Computed values

Q: What does DFT-LDA give for neutral V$_\text{Si}$ in low cristobalite (SiO$_2$) (24 atoms per supercell)?
A: The average nearest-neighbor outward relaxation at the defect site is -0.255 Å and the greatest distance moved by any host atom is 0.611 Å.

Q: What does PET-MAD-S 1.6 (machine-learned potential) give for the Pt$_2$GeSi (010) surface (Pmc2$_1$) (film thickness 18.3 Å)?
A: The γ$_{surf}$ is 1.79 J m⁻².

Q: What does GGA-PBE give for neutral V$_\text{P}$ in marcasite-type RuP$_2$ (supercell size: 24 atoms, chemical potential limit: Ru-rich)?
A: The ΔE$_f$ is 2.38 eV.

Task: estimate the PET-OMat-S (machine-learned potential) result for the (11-20) surface of Ga3PAs2 (P3m1) (3.9 Å film).
Answer: γ$_{surf}$ 0.47 J m⁻²

Task: estimate the MACE-MPA-0 (machine-learned potential) result for neutral V$_\text{Al}$ in wurtzite AlN ((0001) biaxial strain ε = +2.4%, 48-atom cell, N-rich limit).
Answer: ΔE$_f$ 4.97 eV

Task: estimate the GGA-PBEsol result for In2GaAlSb3As (Pmm2).
Answer: B$_0$ 50 GPa

Q: What does PBE+D3 give for the (100) surface of CdZn4SSe4 (Imm2) (8.2 Å film)?
A: The theoretical band gap E$_g$ is 2.05 eV.

Task: estimate the HSE06@PBE result for Lu4SO5 (C2).
Answer: theoretical band gap E$_g$ 4.93 eV

Q: What does r²SCAN give for the (001) surface of rutile VO2 (P42/mnm) (7.1 Å film)?
A: The density of states within about 0.2 eV of the Fermi energy is 0.335 states/eV per atom, the DOS spin polarization near E$_F$ is 99.88 % and the largest atomic spin magnetic moment is 1.058 μ_B.

Task: estimate the rev-vdW-DF2 result for neutral V$_\text{S}$ in PbCdSSe (R3m) (28-site supercell, all Δμ = 0 relative to the elemental phases).
Answer: ΔE$_f$ 2.57 eV

Task: estimate the RPBE result for neutral Cu$_\text{P}$ in Cu$_3$P (P$\bar{3}$c1) (supercell size: 24 atoms, chemical potential limit: P-rich) (remark: doubtful: it includes the strain energy of another functional's geometry).
Answer: ΔE$_f$ 0.48 eV

Task: estimate the r²SCAN result for Na$_7$Al$_3$O$_8$ (P$\bar{1}$).
Answer: unit-cell edge length a 5.836 Å, length of lattice vector b 7.929 Å and unit cell dimension c 11.27 Å
In the lab, Na7Al3O8 (P-1) shows a = 7.972, b = 5.851, c = 11.272 Å (X-ray diffraction, on the paper's own axes).